mBEEF predicts that Pb2SrTe2Se (C2, monoclinic) has a theoretical bandgap energy of 1.4 eV.
HISS predicts that BiMgRb (P4/nmm, tetragonal) has a theoretical bandgap energy of 1.1 eV.
HSE06 predicts that the (001) face of AlCuV (P4/nmm, tetragonal) (8.4 Å thick film) has a theoretical bandgap energy of 0.0 eV.
HSE12s predicts that a (110) film of Sc4RhGa3 (about 9 Å thick, with Sn for the outermost Ga) has a theoretical bandgap energy of 0.0 eV.
HSE06+D3 predicts that a 2D form of HfNAt (Pmmn, orthorhombic) (thickness of 2 layers) has a theoretical bandgap energy of 2.0 eV.
HSE06 predicts that AgRbBr3 (I4/m, tetragonal) has a theoretical bandgap energy of 0.0 eV.
M06-SX gives Al2In2CaSrTe4Se4 (P2, monoclinic) a theoretical bandgap energy of 2.1 eV.
HSEsol predicts that the (001) face of CuAgCo (C2/m, monoclinic) (13.5 Å thick film) has a theoretical bandgap energy of 0.0 eV.
HSE06 predicts that CrCuAl (P4/nmm) has a theoretical bandgap energy of 0.0 eV.
HSE06 predicts that plumboselite (Pb3SeO5) has a theoretical bandgap energy of 3.6 eV.
LDA predicts that the (110) face of AlIrTcTa (F-43m, cubic) (10.9 Å thick film) has a theoretical bandgap energy of 0.0 eV.
HSE06 predicts that the (11-20) surface of NbWSi2C4 (P3m1) (4.7 Å film) has a theoretical bandgap energy of 0.0 eV.
r2SCAN predicts that the (100) face of Al3Ga2As3Sb2 (Imm2, orthorhombic) (6.2 Å thick film) (remark: doubtful: the gap is so narrow that the bands may be crossed or inverted) has a theoretical bandgap energy of 0.1 eV.
HISS gives the (100) face of GaNi2AgF8 (Cmmm, orthorhombic) (10.0 Å thick film) a theoretical bandgap energy of 3.8 eV.
PBEsol predicts that the (010) face of Mg2SrO3 (Immm, orthorhombic) (4.1 Å thick film) has a theoretical bandgap energy of 3.1 eV.
r²SCAN-L predicts that InRuZr6Si (P-6, hexagonal) has a theoretical bandgap energy of 0.0 eV.
LDA predicts that the (100) face of Al2InP2Sb (I-4m2, tetragonal) (4.1 Å thick film) has a theoretical bandgap energy of 1.4 eV.
PBEsol+DMFT predicts that the (0001) face of Ni2Co (P-3m1, trigonal) (18.0 Å thick film) has a theoretical bandgap energy of 0.0 eV.
HSE12s+SOC gives BiCsN (C2/m, monoclinic) a theoretical bandgap energy of 0.0 eV.
HSE06 predicts that Co3Rh (Pm-3m, cubic) has a theoretical bandgap energy of 0.0 eV.
In experiments on Ga0.6Al0.4Sb (alloy, F-43m), the band gap is 1.16 eV (300 K, cast ingot, p-type 8.6e17 to 2.8e18 cm-3, optical). HISS predicts that the (100) face of ordered Ga0.6Al0.4Sb (C2, monoclinic) (14.5 Å thick film) has a theoretical bandgap energy of 1.0 eV.
HISS predicts that a film, in (001) orientation, of SnCaBa (roughly 10 angstroms thick) has a theoretical bandgap energy of 0.7 eV.
Experimentally, SrS (Fm-3m) has a band gap of 4.1 eV. PBEsol gives rock-salt SrS (Fm-3m) a theoretical bandgap energy of 2.3 eV.
GW (G₀W₀@r²SCAN) predicts that Pb3TeSeBr2 (P-1, triclinic) has a theoretical bandgap energy of 1.6 eV.
When Ta2N (phase not stated) is measured, the band gap is 0 eV (metallic, no gap). N12 gives Ta2N (P-31m) a theoretical bandgap energy of 0.0 eV.
r²SCAN+SOC gives GaCuPdIr (F-43m, cubic) a theoretical bandgap energy of 0.0 eV.
In the lab, bulk Al2Pt (Fm-3m) shows a band gap of 0 eV (a metal, no gap). HSE06 predicts that the (311) face of CaF2-type Al2Pt (10.7 Å thick film) has a theoretical bandgap energy of 0.0 eV.
r2SCAN predicts that the (101) face of RhMo2Ta3 (P4/mmm, tetragonal) (9.1 Å thick film) has a theoretical bandgap energy of 0.0 eV.
vdW-DF gives Nb2TiC (P63/mmc, hexagonal) a theoretical bandgap energy of 0.0 eV.
HSE06+D3 gives a sheet of GaS2 (P-1) (3 layers) a theoretical bandgap energy of 2.2 eV.
HSE06 predicts that Co3Fe2Mn (P4/mmm, tetragonal) has a theoretical bandgap energy of 0.0 eV.
HSE06 gives Sc3CuAl2 (P4/mmm) a theoretical bandgap energy of 0.0 eV.